DFT results

SCAN predicts that BeSe in Fm-3m has a calculated energy gap of 0.26 eV. In the lab, BeSe (F-43m) shows a band gap of 4.2 eV.

SCAN predicts that ordered GaAs0.75Sb0.25 in #8 (remark: doubtful: it includes the strain energy of another functional's geometry) has a heat of formation of -0.28 eV/atom.

GGA-PBEsol predicts that Hf3ZrSe8 in P-42m has a minimum optical phonon frequency ω_min at the Γ point (imaginary modes negative) of -28.83 cm-1.

vdW-DF-C09 gives Co7Cu in C2/m (+1% uniaxial strain along [001]) a magnetic moment of 1.40 μB per atom.

PET-OMat-S (machine-learned potential) predicts that LiCrTe2 in #164 has a shear modulus (VRH average) of 34.59 GPa, a Young's modulus E in the Hill approximation of 81.64 GPa, a C11 of 85.95 GPa, a C12 of 21.96 GPa, a C13 of 18.72 GPa and a C33 of 92.29 GPa.

SevenNet-0 (machine-learned potential) gives body-centered cubic niobium metal an atomic volume of 18.3 Å^3/atom. As measured, it has a volume of 18.56 Å³/atom (diffraction).

GGA-PBEsol gives GeSiN2O in #4 (-3% biaxial strain in the (100) plane) an electron band mass of 0.53 m_e.

LDA predicts that ordered SnGeSe0.5S0.5 in #99 has an atomic volume of 21.3 Å^3/atom.

GGA-PBE predicts that Cs5RbCl6 in P2/m has a minimum optical phonon frequency ω_min at the Γ point (imaginary modes negative) of 25.03 cm-1.

EAM (force field) predicts that PtCu2Al3 in #42 (at 1.5 GPa) has an atomic volume of 14.5 Å^3/atom.

HSE06@PBE predicts that ordered Hf0.25Zr0.75O2 in #25 (+3% biaxial strain in the (010) plane, other dimensions held) has a calculated minimum vertical band gap of 6.118 eV.

GGA-PBEsol gives Si5GeSb8 in Pm (+3% uniaxial strain along [100], other dimensions held) a mean nearest-neighbour (NN) spacing of 2.636 Å, a distance from antimony to the closest atom in its first coordination shell of 2.603 Å and a distance from antimony to the furthest atom in its first coordination sphere of 2.742 Å.

HSE06@PBE predicts that CaPbZr2O6 in #25 has a calculated energy gap of 4.74 eV.

PET-OMAD-S (machine-learned potential) predicts that Sb2PAs in #115 (remark: without LO-TO splitting) has a highest Γ-point phonon frequency of 202 cm-1.

r2SCAN+rVV10 gives AlB3P4 in #187 a hole effective mass (harmonic mean over directions) of 0.575 m_e.

GGA-PBE gives ordered Hf0.25Zr0.5Ti0.25Si in #6 (+2% biaxial strain in the (001) plane) a unit-cell parameter a of 5.343 Å, a unit-cell edge length b of 3.836 Å, a unit-cell parameter c of 6.771 Å, a crystallographic density Dx of 6.236 g/cm^3, a mean nearest-neighbour (NN) spacing of 2.603 Å and a distance from titanium to the closest atom in its first coordination shell of 2.649 Å.